{"formula": "Pd₂Ti₄La", "sg": "P4/nmm", "xc": "DFT (r2SCAN)", "cell volume per atom [A^3/atom]": 19.8}
{"formula": "CrB₂ (chromium diboride)", "sg": "R-3m", "xc": "DFT (r2SCAN)", "cell volume per atom [A^3/atom]": 7.8, "lab value": "CrB2 (P6/mmm): volume = 7.82 Å³/atom (diffraction)"}
{"formula": "RuPdYO₅", "sg": "Pnnm", "xc": "DFT (r2SCAN)", "cell volume per atom [A^3/atom]": 12.0}
{"formula": "CBi", "sg": "Fmmm", "xc": "r²SCAN+rVV10", "cell volume per atom [A^3/atom]": 24.5}
{"formula": "SrCa2In2N4", "sg": "C2/c", "xc": "DFT (r2SCAN)", "cell volume per atom [A^3/atom]": 16.4}
{"formula": "Zn3BN3", "sg": "P63/m", "xc": "DFT (r2SCAN)", "cell volume per atom [A^3/atom]": 12.2}
{"formula": "WMnSiS₆", "sg": "P2₁/c", "xc": "r²SCAN+rVV10", "cell volume per atom [A^3/atom]": 21.1}
{"formula": "FeZnOCl₃", "sg": "Pmmn", "xc": "r²SCAN+U+rVV10", "cell volume per atom [A^3/atom]": 19.8}
{"formula": "SnHg₂Cu₂O₅", "sg": "P1", "xc": "r²SCAN+rVV10", "cell volume per atom [A^3/atom]": 13.5}
{"formula": "Ba₂Li₂Se₃", "sg": "Pnma", "case": "treated as non-magnetic", "xc": "DFT (r2SCAN)", "cell volume per atom [A^3/atom]": 26.8}
{"formula": "CoPd5Si3", "sg": "Amm2", "xc": "DFT (PBEsol)", "cell volume per atom [A^3/atom]": 13.4}
{"formula": "Mn₂SiO₄ (manganese orthosilicate)", "sg": "I-42d", "xc": "DFT (r2SCAN)", "cell volume per atom [A^3/atom]": 12.2, "lab value": "Mn2SiO4 (Pnma): volume = 11.62 Å³/atom (diffraction)"}